TaW$_2$MoSe$_8$ in Cm, #8, $\mathrm{Te_{Se}}$ center (site 8 of 8), 6.25% Te doping
functional: rVV10
density of states within about 0.4 eV of the Fermi level: 0.302 states/eV per atom

gamma′-trinickel aluminide in Pm-3m, #221, $\mathrm{Au_{Ni}}$ center, 1 out of 24
functional: r2SCAN
density of states within about 0.4 eV of the Fermi level: 0.604 states/eV per atom
spin polarisation near the Fermi level: -51.64 %
net spin moment of the cell: 6.627 μB
largest spin moment on one atom: 0.407 μB

Ti3Ga2O in P4132
functional: r2SCAN
density of states within about 0.4 eV of the Fermi level: 0.418 states/eV per atom

MoAl$_5$ in R-3c, #167, $\mathrm{Fe_{Al}}$ center (next to 9 Al and 3 Mo), 10% Fe doping
functional: PBEsol
density of states within about 0.4 eV of the Fermi level: 0.516 states/eV per atom
spin polarisation near the Fermi level: -9.14 %
net spin moment of the cell: 1.685 μB
largest spin moment on one atom: 1.554 μB

PtPdAuBi in F-43m, #216
functional: LDA
remark: doubtful
density of states within about 0.4 eV of the Fermi level: 0.393 states/eV per atom

Y$_5$NiSe$_4$ in I4/m, #87, $\mathrm{Br_{Se}}$ center, 1 out of 12
functional: rVV10
density of states within about 0.4 eV of the Fermi level: 0.606 states/eV per atom

TaNb$_7$As$_2$P$_6$ in Cm, #8, $\mathrm{Va_{Nb}}$ (q = 0) center (site 2 of 7), 32 atoms/cell
functional: rev-vdW-DF2
density of states within about 0.4 eV of the Fermi level: 0.468 states/eV per atom

tetragonal spinel ZnV$_2$O$_4$
functional: OFR2
density of states within about 0.4 eV of the Fermi level: 0.483 states/eV per atom
largest spin moment on one atom: 1.631 μB
experiment: ordered moment 0.65 μB (for V, 1.8 K, neutron powder diffraction)

MgZrNi in P-62m, #189
functional: LDA
density of states within about 0.4 eV of the Fermi level: 0.899 states/eV per atom

LaHfP$_2$ in R-3m, #166, $\mathrm{Va_{La}}$ (q = 0) center, 28 atoms/cell
functional: PBEsol
density of states within about 0.4 eV of the Fermi level: 0.303 states/eV per atom

Sr$_3$TiAl$_2$O$_9$ in P-3m1, #164
functional: MS2
remark: doubtful: the average over energy may be far from the value at the Fermi level itself, and can even change the other way
density of states within about 0.4 eV of the Fermi level: 0.521 states/eV per atom

Ti$_5$Si in Cmmm, #65, $\mathrm{Mn_{Ti}}$ center (site 1 of 3), 1 out of 30
functional: r2SCAN
density of states within about 0.4 eV of the Fermi level: 1.209 states/eV per atom

Zr$_4$Ru in I4/m, #87, $\mathrm{Va_{Zr}}$ (q = 0) center, 25 atoms/cell
functional: PBEsol
density of states within about 0.4 eV of the Fermi level: 1.060 states/eV per atom

VTaCSi in P-3m1, #164, $\mathrm{B_{C}}$ center (next to 6 V), 1 out of 8
functional: PBEsol
density of states within about 0.4 eV of the Fermi level: 0.440 states/eV per atom

Ba$_2$CoZnN in P4/mmm, #123
functional: r2SCAN+rVV10
density of states within about 0.4 eV of the Fermi level: 0.595 states/eV per atom

Y$_2$Pd$_4$CuGa$_3$ in C222, #21, $\mathrm{Ag_{Pd}}$ center (site 2 of 3), 1 out of 12
functional: HSE06
density of states within about 0.4 eV of the Fermi level: 0.423 states/eV per atom

Y$_4$Ir$_7$Ge$_6$ in Im-3m, #229, $\mathrm{Sn_{Ge}}$ center, 16.7% Sn doping
functional: HISS
density of states within about 0.4 eV of the Fermi level: 0.262 states/eV per atom

ScHf$_2$Si$_2$ in P4/mbm, #127, $\mathrm{Sn_{Si}}$ center, 1 out of 12
functional: SCAN+rVV10
density of states within about 0.4 eV of the Fermi level: 0.755 states/eV per atom

La$_2$Cu$_2$Ga in P4/mbm, #127, $\mathrm{Zn_{Ga}}$ center, 1 out of 6
functional: PBEsol
density of states within about 0.4 eV of the Fermi level: 0.774 states/eV per atom

Sr$_4$Mg$_3$ in Cmmm, #65, $\mathrm{In_{Mg}}$ center, 1 out of 12
functional: optB88-vdW
density of states within about 0.4 eV of the Fermi level: 1.079 states/eV per atom

BaMgZn$_2$Al$_2$ in P-3m1, #164, $\mathrm{Zn_{i}}$ (q = 0) center, 24 atoms/cell
functional: PBEsol
density of states within about 0.4 eV of the Fermi level: 0.449 states/eV per atom

GaAlNAs in Cm, #8, $\mathrm{Pb_{Ga}}$ center (next to 3 N), 1 out of 9
functional: PBEsol
density of states within about 0.4 eV of the Fermi level: 0.149 states/eV per atom

orthorhombic ditungsten carbide, $\mathrm{P_{C}}$ center, 25% P doping
functional: r2SCAN
density of states within about 0.4 eV of the Fermi level: 0.481 states/eV per atom

Sr$_5$RhAg$_2$ in P-1, #2, $\mathrm{Pt_{Rh}}$ center, 1 out of 4
functional: LDA
density of states within about 0.4 eV of the Fermi level: 0.585 states/eV per atom